At the GGA-PBEsol level, Ir7RhNi2 intermetallic [P3m1, #156] (-1.5% [0001] uniaxial strain) shows a strain energy Es of 3.791 meV/atom and an axial stress under uniaxial loading (tensile positive) of -6.517 GPa.
At the SevenNet-l3i5 (machine-learned potential) level, Mo2Co5Ir intermetallic [Amm2, #38] shows a modulus of rigidity (Hill average) of 80.06 GPa, a VRH Young's modulus of 218.1 GPa, a Poisson's ratio (Voigt–Reuss–Hill average) of 0.362, a vL (polycrystal) of 5.679 km/s, a speed of sound (shear waves, polycrystal) of 2.640 km/s and a Debye characteristic temperature from elastic data of 383.8 K.
According to TM, the tantalum iron silicide Ta2FeSi2 [P4/mbm, #127] has a volume per atom of 14.0 Å³/atom.
At the PET-MAD-S 1.6+D3(BJ) (machine-learned potential) level, C28H12F4N4O2S2 [P-1, #2] shows a lowest optical-branch frequency at the BZ center (negative for an imaginary mode) of 46.28 cm⁻¹.
According to r²SCAN, MgTiCdGa [Pmmm] (-1.5% biaxial strain in the (010) plane, other dimensions held) has an avg. NN distance rNN of 2.833 Å, a d_min(Ti–first shell) of 2.833 Å and a longest Ti–X distance (X = first-shell neighbor) of 2.963 Å.
According to SevenNet-l3i5 (machine-learned potential), Mg4Co8Al3Si [Pm-3m] has a bulk modulus B of 152 GPa.
At the r2SCAN+SOC level, Pt5Zn3 [Pbam] (on the lattice of Pt5Al3) shows a near-Fermi-level density of states (DOS, window half-width ≈ 0.4 eV) of 0.508 states/eV per atom.
According to GGA-PBEsol, Heusler TiCo2Al [Fm-3m] (+3% uniaxial strain along [001], other dimensions held) has a near-Fermi-level density of states (DOS, window half-width ≈ 0.2 eV) of 0.552 states/eV per atom, a mean Fermi velocity ⟨vF⟩ of 2.702 10⁵ m/s, a degree of spin polarisation around EF of 50.34 %, a maximum spin magnetic moment on a single atom of 0.583 Bohr magnetons, a strain energy Es of 9.118 meV/atom and an axial stress under uniaxial loading (tensile positive) of 8.140 GPa. Experiment gives unstrained TiCo2Al (Fm-3m) an ordered moment of 0.35 μB (for Co).
According to DFT-LDA, Pb2Mg2SSe3 [P4mm] (-1.5% biaxial strain in the (110) plane) has a calculated bandgap of 0.75 eV.
At the optB88-vdW level, NaHg2GaS4 [Ama2] (remark: doubtful) shows a harmonic average of the effective mass of holes over crystal directions of 0.561 m_e.
At the r2SCAN+rVV10 level, molybdenum trioxide-II [P21/m, #11] (-3% [100] uniaxial strain) shows a length of lattice vector a of 3.785 Å, a cell length b of 3.707 Å, a c-axis length of 7.117 Å, a density of 4.920 g/cm3, an avg. NN distance rNN of 1.763 Å and a d_min(Mo–first shell) of 1.672 Å. Experimentally, MoO3 (P21/m) has a = 3.954, b = 3.687, c = 7.095 Å (on the paper's own axes). Experimentally, unstrained MoO3 (Pnma) has a density of 4.69 g/cm³ (298 K).
At the DFT-LDA level, the lanthanum silver nitride La3AgN3 [P4/mmm, #123] (remark: doubtful: it includes the strain energy of another functional's geometry) shows a ΔEf of -1.26 eV per atom.
At the r2SCAN+D3(BJ) level, H4O2SSeSi2 [Pc, #7] (at a pressure of 1 GPa) shows a harmonic average of the effective mass of holes over crystal directions of 2.681 m_e.
According to GW (G0W0 from r2SCAN), the potassium cadmium titanium oxide K2CdTiO4 [I-4, #82] (strained +3.38% in shear between [001] and [110]) has a calculated bandgap of 4.65 eV.
According to r²SCAN, the copper iron tin sulfide Cu6Fe2SnS8 [P-4m2, #115] (+1.5% (001) biaxial strain) (remark: not the ground state) has a total magnetic moment per atom of 0.43 μB/atom.
At the SevenNet-l3i5 (machine-learned potential) level, the scandium yttrium sulfide Sc2YS [R-3m, #166] shows an elastic tensor component C44 of 18.14 GPa, a Poisson's ratio (Voigt–Reuss–Hill average) of 0.329, a vL (polycrystal) of 4.784 km/s, a speed of sound (shear waves, polycrystal) of 2.415 km/s and a Debye characteristic temperature from elastic data of 279.6 K.
At the rVV10 level, Bi2SbScTe6 [Pm, #6] shows a harmonic average of the effective mass of holes over crystal directions of 0.169 m_e.
According to HSE12s, Au5Pt intermetallic [P-62m, #189] has a volume per atom of 17.2 Å³/atom.
According to EAM (force field), PtCu3Al4 intermetallic [P4/mmm, #123] (remark: doubtful: it relaxed to a cell whose proportions differ from the given one's by over 8%; without LO-TO splitting) has a highest-frequency Γ mode without LO–TO splitting of 305 cm⁻¹.
At the HSE level, ZrPd6Ga intermetallic [Cmmm, #65] (ordered Cmmm structure) (remark: doubtful: it includes the strain energy of another functional's geometry) shows an E − E(P4/mmm ordering) of 30.16 meV/atom.
At the PBEsol+DMFT level, FeCo8 intermetallic [I4/mmm, #139] shows a largest lasting magnetic moment of any d shell in the paramagnetic regime of 1.685 Bohr magnetons, a largest instantaneous d-shell magnetic moment of 2.337 Bohr magnetons and a quasiparticle mass renormalization of 2.288.
According to r2SCAN+D3(BJ), C5H12Cl2N4OZn [P-1] (at 3 GPa) has a lowest optical-branch frequency at the BZ center (negative for an imaginary mode) of 44.76 cm⁻¹.
At the rVV10 level, C5H4N2O3Te2 [P-1, #2] (remark: doubtful: the cell isn't fully relaxed) shows a volume per atom of 13.5 Å³/atom.
According to HSE, zinc aluminate spinel (+0.5% [110] uniaxial strain) has a density of 4.592 g/cm3, an avg. NN distance rNN of 1.917 Å, a d_min(O–first shell) of 1.910 Å, a longest O–X distance (X = first-shell neighbor) of 1.956 Å and an average transverse strain of -0.143 %. In experiments on unstrained ZnAl2O4 (gahnite, Fd-3m), the density is 4.55 g/cm³.